First-principles data

crystal; space group; case; measured; method; remark; result
(100) W4Re surface; C2/m; 12.9 Å slab; -; PBE; -; "mean distance to the nearest neighbour 2.630 Å; distance between the film's outermost nuclei 11.29 Å; shortest distance between two atoms 2.525 Å"
Ta3TiC4; Pm-3m; -; -; r2SCAN; -; lattice constant a 4.432 Å
KNaTaNbO6; F-43m; -; -; PBEsol; -; highest zone-centre vibration of the computed cell 926.1 cm⁻¹
B1 ZrN; -; N-site C (C_N), 1 out of 16; -; PBE; -; "lattice constant a 4.592 Å; mean distance from the doped site to its 6 nearest neighbours 2.282 Å; change in volume per atom 0.488 %"
Pb3Se2Te; Immm; neutral vacancy on the Pb sublattice (V_Pb) (site 2 of 2), 30 atoms/cell; -; r2SCAN; -; "mean outward shift of the defect site's first shell of neighbours 0.031 Å; largest shift of a host atom 0.180 Å"
orthorhombic ZnSiN2; Pna21; (100) surface, 7.9 Å film; -; PBE; -; ionization energy 5.51 eV
(010) alpha-V2O5 surface; Pmmn; 17.3 Å slab; bulk V2O5 (Pmmn): smallest direct gap 2.3 eV (powder, diffuse reflectance); PBEsol; -; calculated smallest direct gap 1.520 eV
TiSnS2Te2; P3m1; neutral vacancy on the Te sublattice (V_Te) (next to 3 Ti), 24 atoms/cell; -; PBE+D3(BJ); -; density of states within about 0.4 eV of the Fermi level 0.710 states/eV per atom
Sr2BN2Br; R-3m; Br-site O (O_Br), 1 out of 4; -; PBEsol; -; "lattice constant a 4.073 Å; lattice constant c 25.66 Å; mean distance from the doped site to its 6 nearest neighbours 2.946 Å; change in volume per atom -3.576 %"
K2MgH4; I4/mmm; O substituting for H (2-fold site), under +3.6% of biaxial strain in the (001) plane, 12.5% O; -; MS2; -; "net spin moment of the cell 1 μB; largest spin moment on one atom 0.364 μB"
(110) zinc-blende InBi surface; -; 4.8 Å slab; -; PW91; -; ionization energy 4.29 eV
HfTiSi2; Pmc21; Zr substituting for Ti, 12.5% Zr; -; PBE; -; "lattice constant a 3.728 Å; lattice constant b 5.166 Å; lattice constant c 6.782 Å; mean distance from the doped site to its 7 nearest neighbours 2.756 Å; change in volume per atom 1.079 %"
ZnGeCl6; -; ultrathin sheet; -; WC; -; electron affinity 5.13 eV
(110) AlAs surface; -; 4.1 Å slab; AlAs (F-43m): ionisation energy 6 eV; LAK; -; ionization energy 5.93 eV
(010) marcasite-type NiAs2 surface; -; 11.5 Å slab; -; PBEsol; -; work function 4.88 eV
InSb; -; (110) thin film, ca. 9 Å thick, outermost antimony exchanged for nitrogen; -; PBEsol+D3(BJ); -; calculated band gap 0.00 eV
AgInI4; P2/m; ultrathin sheet, 2-layer; -; r2SCAN; -; calculated smallest direct gap 0.994 eV
ordered InAs0.8Sb0.2; I-4m2; In-site Sn (Sn_In) (site 1 of 3), 20% Sn-doped; -; PBEsol; -; "lattice constant a 4.437 Å; lattice constant c 30.43 Å; change in volume per atom 2.403 %"
ordered InSe0.5S0.5; -; Se-site P (P_Se) in a sheet, 1 out of 9; -; WC; -; "net spin moment of the cell 0.999 μB; largest spin moment on one atom 0.190 μB"
(010) SnSi2CGe2 surface; Cm; 7.4 Å slab; -; PBE; -; surface energy 0.66 J/m²
ordered AlSb0.5P0.5; P-4m2; -; -; PBE+D3(BJ); -; volume 24.4 Å³ per atom
(111) L12 PdAu3 surface; -; 4.7 Å slab; -; PBE; doubtful; density of states within about 0.2 eV of the Fermi level 0.591 states/eV per atom
CSi2; Imma; (110) surface, 6.4 Å film; -; PBEsol; -; ionization energy 4.99 eV
InAlSb2; P3m1; (11-20) surface, 6.7 Å film; -; r²SCAN+D4; -; electron affinity 4.49 eV
Ag3Au; P-3m1; -; -; PBEsol; -; formation energy -0.02 eV per atom
Rb2NiO2; I4/mmm; -; volume 22.82 Å³/atom (diffraction); SevenNet-0+D3(BJ) (machine-learned potential); -; volume 22.5 Å³ per atom
orthorhombic ZnSb; -; -; formation enthalpy -3.6 kcal/mol (298 K); SevenNet-0 (machine-learned potential); -; formation energy -0.02 eV per atom
Si3Ge2Sn; P3m1; As substituting for Ge (next to 3 Ge and 1 Si), 1 in 8; -; PBEsol; -; "lattice constant a 4.060 Å; lattice constant c 9.785 Å; mean distance from the doped site to its 4 nearest neighbours 2.498 Å; change in volume per atom 0.219 %"
Rb4ClF3; Pm-3m; -; -; SevenNet-0 (machine-learned potential); -; formation energy -2.42 eV per atom
Zn6SeTe5; C2; (100) surface, 19.1 Å film; -; r2SCAN; doubtful: it includes the strain energy of another functional's geometry; surface energy 0.31 J/m²
(10-10) C14 Laves phase TiFe2 surface; -; 4.0 Å slab; -; EAM (force field); -; surface energy 1.98 J/m²
Na2CuF4; P21/c; -; volume 12.26 Å³/atom (diffraction); PBEsol; -; volume 12.2 Å³ per atom